Computed values

Crystal & Space group & System & Theory & Remark & Maximum local spin moment [Bohr magnetons] & measured \\
\hline
half-Heusler GdPtBi & - & - & r²SCAN & - & 7.039 & ordered moment = 7.6 μB (half-Heusler (MgAgAs type), for Gd, 0 K, neutron powder diffraction) \\
Al7 As2 P3 Sb2 & R3m & neutral Sb-site vacancy (V_{Sb}) (site 1 of 2), 56-atom cell & GGA-PBEsol & - & 0.058 & - \\
CuCrO2 & C2/m & - & rSCAN & - & 2.676 & CuCrO2 (R-3m): ordered moment = 2.8 μB (single crystal, for Cr, 5 K, neutron diffraction) \\
Al1 In2 O6 Sc1 & R3 & Pb dopant on a Sc site (Pb_{Sc}), 1 in 4 & LDA & - & 0.396 & - \\
Ce1 Cu1 P2 Zn1 & P3m1 & - & GGA-PBE & - & 0.809 & - \\
Fe1 O3 Sc1 & R32 & - & r²SCAN & - & 3.784 & Fe1 O3 Sc1 (R3c): ordered moment = 3.71 μB (for Fe, 5 K, neutron powder diffraction) \\
α-MnSO4 & - & - & revTPSS & - & 4.594 & ordered moment = 4.8 μB (orthorhombic, for Mn, 4.2 K) \\
Ba1 Bi1 Na1 & P31m & neutral Bi-site vacancy (V_{Bi}) (next to 6 Ba and 3 Na), 27-atom cell & HSEsol & - & 0.032 & - \\
Ge1 N8 Si5 & Pm & neutral N-site vacancy (V_{N}) (site 8 of 8), 28-atom cell & mBJ & doubtful & 0.180 & - \\
Cr1 N3 W2 & P1 & - & HSE & - & 2.666 & - \\
Heusler Co2MnSi & Fm-3m & (110) surface, 7.8 Å film & LDA & - & 3.127 & - \\
Ge1 N4 Si2 & Pm & neutral Ge-site vacancy (V_{Ge}) (site 2 of 2), 28-atom cell & GGA-PBEsol & doubtful & 0.678 & - \\